Computed values

NbReS2Se2 (P-6m2) by optB88-vdW -> cell volume per atom 20.7 A^3/atom
NiZnSn8 (C222), +1.5% isotropic strain within the (100) plane by PBE -> cell volume per atom 25.3 A^3/atom
Li2ZnSnS4 (I-42m) by MACE-MPA-0 (machine-learned potential) -> cell volume per atom 21.7 A^3/atom
W3Co2Ni (P-3m1) by SevenNet-0 (machine-learned potential) -> cell volume per atom 13.3 A^3/atom
ordered HgSe0.5Te0.5 (P2) by PBEsol -> cell volume per atom 27.7 A^3/atom
ordered HgS0.75Te0.25 (I-42m), ordered, space group I-42m by SevenNet-l3i5 (machine-learned potential) -> cell volume per atom 29.2 A^3/atom
In6As5Sb (Pm) by r²SCAN -> cell volume per atom 29.6 A^3/atom
rock-salt HfC by MACE-MPA-0 (machine-learned potential) -> cell volume per atom 12.6 A^3/atom
ordered Cd0.5Zn0.5Se (P-4m2) by PBE -> cell volume per atom 26.6 A^3/atom
zinc-blende Si0.5Ge0.5 by PBE -> cell volume per atom 22.5 A^3/atom
orthorhombic ZnSiN2, +0.5% isotropic strain within the (001) plane by SevenNet-l3i5 (machine-learned potential) -> cell volume per atom 10.7 A^3/atom
Fe4Co5Ni (Cmmm) by PBEsol -> cell volume per atom 10.9 A^3/atom
C54 TiSi2 (Fddd), at a pressure of 1.5 GPa by PBE -> cell volume per atom 14.0 A^3/atom [experiment: TiSi2 (Fddd) at ambient pressure: volume 14.14 Å³/atom (diffraction)]
Ta4AlSiC2 (Pm), at a pressure of 20 GPa by PBE -> cell volume per atom 12.9 A^3/atom
K2TaNbO6 (P4/mmm) by PBEsol -> cell volume per atom 12.7 A^3/atom
KLiTaNbO6 (R3) by PBEsol -> cell volume per atom 12.4 A^3/atom